Compound, Symmetry, System, Functional, Remark, Calculated band gap [eV], measured
Al1 Ge1 In1 O7 Si1, P1, same cell size and shape as ScInSiGeO₇, DFT (r2SCAN), -, 3.0, -
Al1 Ga2 In1 O6, R3, +0.5% equibiaxial strain in (0001), PBE0@PBE, -, 4.6, -
Al2 Ca1 O6 Pb1, P4/mmm, at 1.5 gigapascals, DFT (r2SCAN), -, 0.0, -
Se5 Te1, C2, +1.5% equibiaxial strain in (010), PBE+D3(BJ), -, 0.2, -
MnTiO₃-I, -, -, LAK, -, 2.1, -
perovskite RbMnF₃, Pm3̄m, -, PBEsol0, not the ground state, 4.8, -
α-Ga4GeO8, C2/m, -, PBE0@PBE, -, 4.8, -
Cd4 Te5 Zn1, Imm2, -, mBJ, -, 1.7, "Cd4 Te5 Zn1 (alloy, F-43m): band gap 1.57 eV (300 K, optical transmission cut-on)"